At the HSE12s+SOC level, the fluorite-type PtSn2 (110) surface (slab thickness = 11.4 Å) shows a workfunction of 4.59 eV. According to HSE06, the VPd5Cu4 (101) surface [P4/mmm] (slab thickness = 11.8 Å) has a magnetic moment of 0.25 μ_B/atom. Experiment gives NiMoO4 (P2/c) a band gap of 1.7 eV (polycrystal, 295 K, optical reflectance edge). At the LDA level, wolframite-type NiMoO4 [P2/c] (remark: not the ground state) shows a computed maximum bandgap in the neighbourhood of the Fermi energy of 0.202 eV and a computed E_LUMO − E_HOMO of 0.202 eV. At the PBEsol level, a neutral H interstitial in Sc3InS [Pm-3m] (40-atom cell) shows a D(E) averaged from about 0.4 eV below to about 0.4 eV above E_F of 0.587 states/eV per atom. At the MACE-MPA-0 (machine-learned potential) level, a neutral scandium-on-palladium antisite defect in Sc4PdAu2Ga [R-3m] (pure-element reservoirs, 32-atom supercell) shows an energy of formation of 2.23 eV. According to LAK, a gallium atom occupying a silicon lattice site in ScSi [Pnma] (on 1 of 16 sublattice sites) has a D(E) averaged from about 0.4 eV below to about 0.4 eV above E_F of 0.458 states/eV per atom. At the HSE06 level, the (100) surface of TaRu2Ge [I4/mmm] (8.3 Å film) shows a D(E) averaged from about 0.2 eV below to about 0.2 eV above E_F of 0.621 states/eV per atom. According to r2SCAN, the Ti4WGe3 (101) surface [I4/mcm] (slab thickness = 9.0 Å) has a D(E) averaged from about 0.2 eV below to about 0.2 eV above E_F of 0.866 states/eV per atom. At the r2SCAN level, Ag2ZnIn2S5 [Cm] shows a cell parameter a of 20.96 Å, a length of lattice vector b of 3.984 Å, a length of lattice vector c of 5.843 Å, a mass density of 4.753 g/cm³, a mean nearest-neighbour distance of 2.423 Å and a lattice parameter β (conventional cell) of 106.1 deg. At the r2SCAN level, the (010) surface of Na2CuF4 [P21/c] (13.8 Å film) shows a valence band maximum below the vacuum level of 5.47 eV. At the BLYP level, lonsdaleite Ge shows a D(E) averaged from about 0.4 eV below to about 0.4 eV above E_F of 0.062 states/eV per atom. According to r2SCAN, Sr substituting for La (site 1 of 2) in La4MnOSe6 [P63mc] (1 in 8) has a cell spin magnetic moment of 9 μB and a largest atomic spin magnetic moment of 4.324 μB.